Formula & Space group & System & Theory & Remark & Volume [Å³/atom] & expt. \\
\hline
KBiZr2O6 & Pmm2 & - & DFT-PBE & - & 15 & - \\
L12 Pt3Ag & Pm-3m & +1.5% biaxial strain in the (110) plane & DFT (r2SCAN) & - & 16 & unstrained Pt3Ag (Pm-3m): volume = 14.83 Å³/atom (diffraction) \\
Y2Sc3Al2InN8 & Pmm2 & - & DFT (r2SCAN) & - & 12 & - \\
GeC & No. 194 & - & GFN1-xTB (tight binding) & doubtful: it relaxed to a cell whose proportions differ from the given one's by over 8% & 21 & - \\
CsCl-type ScRu & - & - & DFT-PBE & - & 17 & volume = 16.43 Å³/atom (diffraction) \\
LiF & Fm-3m & - & DFT (r2SCAN) & - & 8 & volume = 8.17 Å³/atom (diffraction) \\
ZrSiC$_2$ & No. 186 & - & DFT (r2SCAN) & - & 13 & - \\
ZrSeS & P3m1 & - & vdW-DF2 & - & 27 & - \\
YAlO$_3$ & No. 167 & biaxially strained by +1% in the (0001) plane & PET-MAD-S 1.6 (machine-learned potential) & - & 10 & unstrained YAlO3 (P63/mmc): volume = 12.34 Å³/atom (diffraction) \\
w-BN & P63mc & +1.5% biaxial strain in the (0001) plane & non-SCC DFTB (tight binding) & - & 7 & unstrained BN (F-43m): volume = 5.91 Å³/atom (diffraction) \\
TaWAl$_6$ & No. 12 & - & DFT-PBEsol & - & 15 & - \\
GeSi$_2$N$_4$ & No. 160 & P = 16 GPa & GFN1-xTB (tight binding) & - & 9 & - \\